First-principles data

r2SCAN meta-GGA gives LaInSi₂ (P3̄m1) a volume of 24 Å³/atom.

SevenNet-l3i5 (machine-learned potential) predicts that Fe₂CoIr₆ (P3̄1m) has a volume of 13 Å³/atom.

LAK gives TaPd₂P₂ (P3̄m1) a volume of 16 Å³/atom.

PET-OMat-S (machine-learned potential) predicts that TiPdGe (P6̄2m) has a volume of 16 Å³/atom. As measured, it has a volume of 15.52 Å³/atom (293 K, diffraction).

TPSS gives Nb2GeC MAX phase (P63/mmc) a volume of 15 Å³/atom.

MACE-MPA-0 (machine-learned potential) predicts that Mg4GeSe5 (I4/m) (+0.5% biaxial strain in the (001) plane) has a volume of 22 Å³/atom.

BEEF-vdW gives Sc₃Ni (Immm) a volume of 20 Å³/atom.

r²SCAN+rVV10 predicts that V₂MoTi (Immm) has a volume of 14 Å³/atom.